[DFT-HSE06] Mg2Pb2SnSe5 in I4/mmm, at 4 GPa: theoretical minimum vertical band gap = 0.320 eV
[CAM-B3LYP] monoclinic Ba2BiTaO6, under biaxial strain of +1.5% in the (010) plane: theoretical minimum vertical band gap = 6.462 eV [measured: Ba2BiTaO6 (R-3): band gap 3.2 eV (film, 40 nm, optical absorption)]
[DFT-HSE06] tetragonal Pb2BeSTe2 in I4/mmm, no. 139: theoretical minimum vertical band gap = 1.859 eV
[DSH] orthorhombic nitrosyl fluoride in P2_12_12_1, no. 19: theoretical minimum vertical band gap = 7.451 eV
[GW (G0W0 from HSE06)] Cl in Cmce, at 6 GPa: theoretical minimum vertical band gap = 5.769 eV
[DFT (LDA)] cubic CaTiIrAl in F-43m, no. 216: theoretical minimum vertical band gap = 0.881 eV
[HSE06@PBE] orthorhombic InAl2As3 in Imm2, no. 44: theoretical minimum vertical band gap = 1.813 eV
[HISS] triclinic ZrTiS6 in P-1, no. 2: theoretical minimum vertical band gap = 1.978 eV
[DFT-HSE06] tetragonal Mg3SeTe2 in I-4m2, no. 119: theoretical minimum vertical band gap = 3.020 eV
[DFT-HSE06] BeMg3S4 in I-42m: theoretical minimum vertical band gap = 4.523 eV, hole effective mass (harmonic mean over directions) = 0.634 m₀
[LC-ωPBE] tetragonal La3O4At in P4/mmm, no. 123: theoretical minimum vertical band gap = 9.043 eV, median photon energy of the optical transitions = 14.41 eV
[TASK] tetragonal Cs2SnCl2At2 in I4/mmm, no. 139: theoretical minimum vertical band gap = 2.446 eV
[GAM] monoclinic Mg2MnWO6 in P2_1/c, no. 14, opposite spins on successive (001) layers: theoretical minimum vertical band gap = 1.433 eV
[DD-r²SCANH] monoclinic KAsH4 in C2, no. 5, in the RbAsH4 lattice: theoretical minimum vertical band gap = 4.351 eV
[DD-PBE0] MgSiO3 in P21/c, +3% biaxial strain in the (100) plane: theoretical minimum vertical band gap = 8.418 eV [measured: unstrained MgSiO3 (enstatite, Pbca): band gap 8.8 eV (300 K, normal-incidence specular reflectance)]
[HSE06+D3] monoclinic MgV2O2F8 in C2/m, no. 12, under 1 GPa pressure: theoretical minimum vertical band gap = 5.465 eV